Calculated properties

Q: What does TASK give for tetragonal MnCoSi4 [P4/mmm, No. 123]?
A: The net magnetic moment μ is 0.19 Bohr magnetons per atom.

Q: What does r2SCAN meta-GGA give for trigonal Ca2OsO6 [P-3, No. 147] (remark: doubtful: two programs disagree under PBEsol)?
A: The orientationally averaged electronic relative permittivity εr,∞ is 7.107 and the polarization-averaged long-wavelength refractive index is 2.666.

Task: estimate the OFR2 result for orthorhombic Ta2Ru [Fmmm, No. 69].
Answer: average DOS within approximately ±0.4 eV of the Fermi level 0.799 states/eV per atom

Q: What does DFT (PBEsol) give for orthorhombic ordered Mg0.75Cd0.25O [Pmmm, No. 47] (uniaxially strained by +1.5% along [100])?
A: The V/N is 10.5 A^3/atom.

Q: What does HISS give for triclinic ordered Zn1.5Cd0.5BiPN4 [P1, No. 1] (remark: doubtful)?
A: The harmonic average of the effective mass of holes over crystal directions is 0.521 m0.

Task: estimate the DFT (PBEsol) result for tetragonal Mo2Si [I4/mcm, No. 140] ([100]–[001] shear strain: +1.8%).
Answer: average DOS within approximately ±0.2 eV of the Fermi level 0.777 states/eV per atom, strain energy 2.120 meV atom⁻¹ and shear stress 2.663 GPa

Q: What does HSE06 hybrid DFT give for tetragonal ordered BeSe0.25Te0.75 [P-4m2, No. 115] (external pressure of 2 GPa)?
A: The computed Eg is 2.53 eV.

Q: What does HSE06+BSE give for BeCu2Cl4 [I-42m] (at 16 GPa)?
A: The n(589 nm) with excitonic effects is 2.076.

Task: estimate the HSE12 result for tetragonal Y2AsN [P4/mmm, No. 123] (external pressure of 2.5 GPa).
Answer: V/N 19.3 A^3/atom

Task: estimate the DFT (PBEsol) result for hexagonal ordered RhZn2Ge0.5Si0.5 [P-6m2, No. 187].
Answer: V/N 14.6 A^3/atom

Q: What does mBEEF give for Na2TiCrS4 [P2/m] (remark: doubtful: the cell isn't fully relaxed)?
A: The enthalpy of formation is -1.35 eV atom⁻¹.

Q: What does DFT (PBEsol) give for VFe3 [Pm-3m] (remark: doubtful)?
A: The bulk modulus B is 246 GPa.

Q: What does WC give for trigonal MgZn5O6 [P-3m1, No. 164] (uniaxially strained by +0.5% along [0001])?
A: The computed Eg is 1.26 eV.

Task: estimate the HSE06 hybrid DFT result for tetragonal ZnZr3Ti2 [P4/mmm, No. 123].
Answer: V/N 19.9 A^3/atom

Task: estimate the optB88-vdW result for tetragonal Cu2VS4 [P-42m, No. 111] ((001) biaxial strain, ε = +1.6%).
Answer: average DOS within approximately ±0.2 eV of the Fermi level 0.802 states/eV per atom, strain energy 3.256 meV atom⁻¹ and average in-plane normal stress (+ tensile, − compressive) 1.433 GPa

Q: What does Stillinger-Weber (force field) give for zinc-blende ZnS ((110) biaxial strain, ε = -2%)?
A: The V/N is 19.4 A^3/atom.
As measured, unstrained ZnS (F-43m) has a volume of 19.78 Å³/atom (diffraction).